First-principles data

- BaCaHf₂O₆ (P4/mmm): r2SCAN ΔEf -3.6 eV atom⁻¹
- iron(II) chloride (FeCl₂) (R-3m), (0001) in-plane biaxial strain of +1.5%: PBEsol magnetic moment 1.3 μB per atom; vs experimental value: unstrained FeCl2 (R-3m): saturation moment per atom = 1.467 μB (single crystal, in a saturating field, 4.2 K, saturation magnetisation above the metamagnetic transition)